rev-vdW-DF2 run on YB₂C₂ in P4/mbm finished: density of states within about 0.4 eV of the Fermi level = 0.171 states/eV per atom
PET-OMAD-S (machine-learned potential) run on Ag₂CuSn (010) in P2₁/m, 4.6 Å thick finished: surface energy = 0.84 J/m2
LDA run on Sr3LaSi8 in C222 finished: mean distance from La to its 12 nearest neighbours = 3.222 Å
LDA+U run on GeCrTe₃ in R3̄ finished: largest spin moment on one atom = 3.357 μB; vs experiment: ordered moment 3 μB (layered van der Waals crystal, ferromagnetic, single crystal, for Cr, 10 K, magnetization)
PBE run on Ta₂NbGe₄Si₂ (001) in C222, 13.4 Å thick finished: density of states within about 0.2 eV of the Fermi level = 0.697 states/eV per atom
PBEsol run on Pt3PdSi4 in Pm, neutral Pt vacancy (site 1 of 3), 32-atom cell finished: density of states within about 0.4 eV of the Fermi level = 0.258 states/eV per atom
rSCAN run on zinc-blende YN, neutral nitrogen self-interstitial, supercell of 32 atoms finished: net spin moment of the cell = 1 μB, largest spin moment on one atom = 0.264 μB
PBEsol run on TiRuNiAl in P4mm finished: density of states within about 0.2 eV of the Fermi level = 0.382 states/eV per atom, mean Fermi velocity = 3.798 10⁵ m/s
r2SCAN run on WSiC2 in P3m1, N substituting for C (next to 3 Si and 1 W), 1 in 18 finished: density of states within about 0.4 eV of the Fermi level = 0.315 states/eV per atom
PBEsol run on Ge2N2O in Cmc21 finished: bulk modulus = 78 GPa
WC run on AgBiAsI (112̄0) in P3m1, 6.4 Å thick (remark: doubtful: it includes the strain energy of another functional's geometry) finished: surface energy = 0.45 J/m2
r2SCAN run on BC8 Si (001), 10.0 Å slab, dangling bonds saturated with H finished: surface energy relative to the bulk and H2 molecules = 0.029 J/m²
PBEsol run on CsKSBr₃I₃ in R3m finished: lattice constant a = 7.634 Å, lattice constant c = 18.84 Å
PBE+D3(BJ) run on W₂MoReS₈ in Pm, 2D sheet, layer number N = 1 finished: mean distance to the nearest neighbour = 2.404 Å, height between the outermost atoms = 3.200 Å, lattice constant a = 3.161 Å, lattice constant b = 10.88 Å
r2SCAN run on LuVS₄ in I4₁/amd finished: lattice constant a = 8.793 Å, lattice constant c = 7.188 Å, density = 4.232 g/cm³, mean distance to the nearest neighbour = 2.235 Å, mean distance from V to its 4 nearest neighbours = 2.129 Å
PBE run on AgGaTe2 in I-42d, (110) surface, 6.7 Å film finished: computed band gap = 0.81 eV; vs experiment: bulk AgGaTe2 (chalcopyrite, I-42d): band gap 1.32 eV (direct)
PBE run on ZrSn₃AsTe₇ in Cm, two widely spaced dopants (remark: doubtful: it includes the strain energy of another functional's geometry) finished: interaction energy of the pair (negative for attraction) = 0.164 eV
PBE run on t-HfO₂ (100), 5.4 Å thick finished: electron affinity = 2.21 eV; vs experiment: HfO2 (phase not stated): electron affinity 2.7 eV
r2SCAN run on CrTi₃ZrN₅ (110) in I4mm, 8.6 Å thick (remark: doubtful: it includes the strain energy of another functional's geometry) finished: surface energy = 1.24 J/m2
r2SCAN run on AgZn₂ in P6₃/mmc finished: lattice constant a = 5.087 Å, lattice constant c = 8.038 Å, density = 8.798 g/cm³, mean distance to the nearest neighbour = 2.616 Å, mean distance from Zn to its 6 nearest neighbours = 2.529 Å
PBE0 run on Bi₂VAsO₈ in C2 finished: computed widest gap near the Fermi level = 4.352 eV, computed gap between filled and empty levels = 4.352 eV
SCAN run on Sn2SeSO8, sheet (remark: doubtful: it includes the strain energy of another functional's geometry) finished: energy of mixing from SnSO4 and SnSeO4 as such sheets = 2.437 meV/atom
PBE run on RbKPt₄Se₆ in R3m, palladium incorporated on the platinum sublattice (6-fold site), on 1 of 8 sublattice sites finished: computed widest gap near the Fermi level = 0.636 eV, computed gap between filled and empty levels = 0.636 eV
r2SCAN run on Cd₃HgZnTe₅ in Cm (remark: doubtful: it includes the strain energy of another functional's geometry) finished: energy of formation = -0.48 eV/atom
r2SCAN run on Ge₂AlSi₁₃ in P1, two widely spaced dopants finished: lattice constant a = 8.689 Å, lattice constant b = 8.678 Å, lattice constant c = 10.31 Å, shortest distance between the two Al atoms = 4.501 Å
PW91 run on Hf2Pd in I4/mmm finished: density of states within about 0.2 eV of the Fermi level = 0.607 states/eV per atom, mean Fermi velocity = 4.739 10⁵ m/s
WC run on Li₃NbS₄ in P4̄3m finished: computed band gap = 2.81 eV
r2SCAN run on HfVO₄ (010) in Cmmm, 13.2 Å thick finished: computed band gap = 0.00 eV
PBEsol run on TaNbSb₂ (010) in Imm2, 7.4 Å thick finished: work function = 4.55 eV
PBEsol run on Mn₂SSe in R3̄m, iodine incorporated on the selenium sublattice, on 1 of 7 sublattice sites finished: substitution energy = 0.82 eV
PBE run on Ge₃Si₃N₈ in P6̄ finished: computed widest gap near the Fermi level = 2.902 eV, computed gap between filled and empty levels = 2.902 eV
MACE-MPA-0 (machine-learned potential) run on MnCoPt₃Ni₃ in P4̄m2, neutral platinum-on-cobalt antisite defect, 32-site supercell, all Δμ = 0 relative to the elemental phases finished: defect formation energy = 0.10 eV